Simulation summary

| Formula | Space group | Case | experiment | Theory | Remark | Atomic volume [Å^3/atom] |
|---|---|---|---|---|---|---|
| Ba2Pd6GaAs | R-3m | - | - | MACE-MPA-0 (machine-learned potential) | - | 22.7 |
| C14H14NiO16 | P-1 | - | volume = 9.54 Å³/atom (150 K, diffraction) | r2SCAN+rVV10 | - | 9.0 |
| Ni2Fe2Co2Pd | Cm | R3m order with 25% unlike pairs | - | MACE-MPA-0 (machine-learned potential) | - | 12.1 |
| Ni3Ag2In | C2 | - | - | r2SCAN | - | 14.3 |
| VMnCoNi | Pmmm | - | - | r2SCAN | doubtful: it relaxed to a cell whose proportions differ from the given one's by over 8% | 11.8 |
| Ti2Ta5 | I4/mmm | -3.6% biaxial strain in the (100) plane | - | SG4 | - | 17.1 |
| hexagonal diamond Si | P63/mmc | - | Si (Fd-3m): volume = 20.02 Å³/atom (300 K, diffraction) | r2SCAN | - | 20.1 |
| Y7Ni2TeSe | Imm2 | +0.5% uniaxial strain along [001] | - | PBEsol | - | 24.5 |
| CuNb13O33 | C2/m | - | volume = 14.04 Å³/atom (294 K, diffraction) | PET-MAD-S 1.6 (machine-learned potential) | - | 14.2 |
| chalcopyrite ZnGeAs2 | - | - | volume = 22.40 Å³/atom (diffraction) | MACE-MPA-0+D3(BJ) (machine-learned potential) | - | 22.6 |
| CoCl2 | P-3m1 | - | CoCl2 (R-3m): volume = 21.09 Å³/atom (diffraction) | optB88-vdW | - | 20.4 |
| Cr6NiPt | Pm-3 | - | - | PBEsol | - | 11.7 |
| Gd2S3-type Y2O3 | Pnma | - | Y2O3 (Ia-3): volume = 14.87 Å³/atom (diffraction) | r2SCAN | - | 12.8 |
| PbTi3O7 | P2_1/m | +3% uniaxial strain along [010] | - | PBEsol | - | 12.1 |
| Au2Cu | Cmmm | - | - | PET-MAD-S 1.6 (machine-learned potential) | - | 15.8 |
| Ti2Mn2Rh2AlGe | P-4m2 | - | - | r2SCAN | - | 13.2 |
| SrCaTeO5 | Cm | - | - | PBEsol | - | 15.8 |
| Sc2Ni2Zn | Immm | - | - | PBEsol | - | 15.3 |
| FeSnPb | Ima2 | no spin | - | PBEsol | - | 18.9 |
| Mg2Cd3Se4Te | Imm2 | - | - | MACE-MPA-0 (machine-learned potential) | - | 30.3 |
| CoGe2 | C2/m | +1% biaxial strain in the (001) plane | - | r2SCAN | - | 14.4 |
| Zr2MoAg | P4/mmm | - | - | N12 | - | 19.2 |
| NbMn2Ga | Fm-3m | spins alternating (001) planes | - | HSE12 | doubtful | 16.2 |
| Co3Ru2Si5 | C2/m | - | - | r2SCAN | - | 11.5 |
| LaNiCuSi2 | P4/nmm | +0.5% biaxial strain in the (001) plane | - | SevenNet-0 (machine-learned potential) | - | 16.7 |
| CsRbCd2SbAs | Amm2 | - | - | HSE06 | - | 33.8 |
| SnCd2STe2 | P-3m1 | - | - | r2SCAN | - | 26.7 |
| LuAlH6 | R-3m | at 4 GPa | - | HSE06 | - | 7.7 |
| Ca4Se3 | R-3m | - | - | PET-OMat-S (machine-learned potential) | - | 29.4 |
| NbV2Si | Ama2 | +1% biaxial strain in the (100) plane | - | r2SCAN+SOC | - | 14.3 |
| Ca3Nb2O8 | R-3m | - | - | PBEsol | - | 14.3 |
| TaMoNiAl | F-43m | +0.75% uniaxial strain along [001] | - | PBEsol | - | 14.5 |